- Ta5Se8 (C2/m): r2SCAN+rVV10 shear elastic modulus 37 GPa, Young's modulus E 95 GPa
- SnP (I4mm): r²SCAN current spin polarization (I_maj − I_min)/(I_maj + I_min) 0.00 %, smallest principal value of the plasma frequency tensor 2.88 eV, maximum plasma frequency over all directions 8.85 eV, resistivity–MFP product 12.7 10⁻¹⁶ Ω m², resistivity × electron MFP, best axis 9.0 10⁻¹⁶ Ω m², ρ0λ along the worst transport axis 71.1 10⁻¹⁶ Ω m²
- (10-11)-oriented hexagonal U2Mo surface: LDA WF 4.10 eV
- MnPtAl (P6_3/mmc): r²SCAN V/N 14.9 Å^3/atom
- HfPt2 (Fm-3m), (331) surface: r²SCAN WF 4.70 eV
- AlV3O6F2 (Pmmn): r2SCAN+U crystal density 4.33 g/cm3, energy above the convex hull of competing phases 25 meV per atom
- VTc6C (R-3): r²SCAN theoretical bandgap energy 0.00 eV
- 2H-WS2 (P6_3/mmc): r2SCAN+rVV10 shear elastic modulus 43 GPa, Young's modulus E 105 GPa; vs lab value: WS2 (P63/mmc): Young's modulus = 302.4 GPa (monolayer)
- orthorhombic LaBO3: r²SCAN V/N 12.4 Å^3/atom; vs lab value: volume = 12.52 Å³/atom (diffraction)
- LaCuW2O8 (P-1): r²SCAN aa component of the lattice thermal conductivity tensor at 300 K (BTE with r2SCAN force constants) 1.85 W m-1 K-1, κ_lat,b (300 K, BTE, r2SCAN) 1.76 W m-1 K-1, κL along c at 300 K (r2SCAN-BTE) 1.57 W m-1 K-1, phonon MFP at 50% of cumulative κL at 300 K from the Boltzmann transport equation with r2SCAN 27.2 nm, Tr(κL)/3 of the isotopically pure material at 300 K (BTE, r2SCAN functional) 1.74 W m-1 K-1, relative weight of four-phonon processes in the scattering of heat-conducting phonons at 300 K (r2SCAN Boltzmann transport) 16.5 %
- Y6Al2C (Fm-3m): r²SCAN crystal density 4.36 g/cm3, energy above the convex hull of competing phases 30 meV per atom, cohesive energy 4.77 eV atom⁻¹, density of states at the Fermi energy 0.76 per eV per atom
- Ta3VB8 (P6/mmm): r²SCAN E_f -0.70 eV atom⁻¹
- (100)-oriented ZnSi2As2Te2 surface (P-42_1m): r²SCAN γ_surf 0.51 J/m^2
- Mg30CoTiO32 (P4/mmm): Boltzmann equation in r2SCAN+U mean relative phonon linewidth at 300 K (BTE, r2SCAN+U) 0.80 %
- Cs2HgSnTe4 (P4/nbm): r2SCAN+rVV10 shear elastic modulus 11 GPa, Young's modulus E 27 GPa
- (001)-oriented Tc5Si3 surface (P4/mmm): r²SCAN γ_surf 2.33 J/m^2
- W3Re2Al2Si8Bi8 (P4/mmm): a learned potential, on a structure that the potential relaxed and DFT didn't volume of the MLFF-optimized structure without DFT optimization 20.28 Å^3/atom, E_f (MLIP energy and geometry, not DFT-relaxed) -0.143 eV atom⁻¹, energy relative to competing phases from a machine-learning potential, on a geometry optimized with the potential but not with DFT 96 meV per atom
- K2Hf3O6(O2) (C2/m): G0W0 from r2SCAN, before the exciton theoretical QP gap Eg (G₀W₀, no e–h interaction) 4.66 eV
- CaSiTeO6 (P6_322): r²SCAN V/N 11.9 Å^3/atom
- rock-salt ScSe (Fm-3m), spin-orbit: if heavy: isotropic Eliashberg theory in r2SCAN Tc (isotropic Migdal–Eliashberg) 10.2 K
- Ni2TiTe2 (Pmma): r²SCAN (remark: the magnetic order is undecided) largest local moment 0.21 Bohr magnetons, saturation magnetization 0.00 T, magnitude of the spin polarisation of the Fermi-level density of states 0.00 %, ferromagnetic stabilization energy relative to the lowest competing magnetic order -4 meV per magnetic atom
- NbTe3Br (C2/c): r2SCAN+rVV10 V/N 31.9 Å^3/atom
- SrRh2Si2 (I4/mmm): r²SCAN E_f -0.98 eV atom⁻¹
- MoRuSi (F-43m): r2SCAN+rVV10 V/N 16.0 Å^3/atom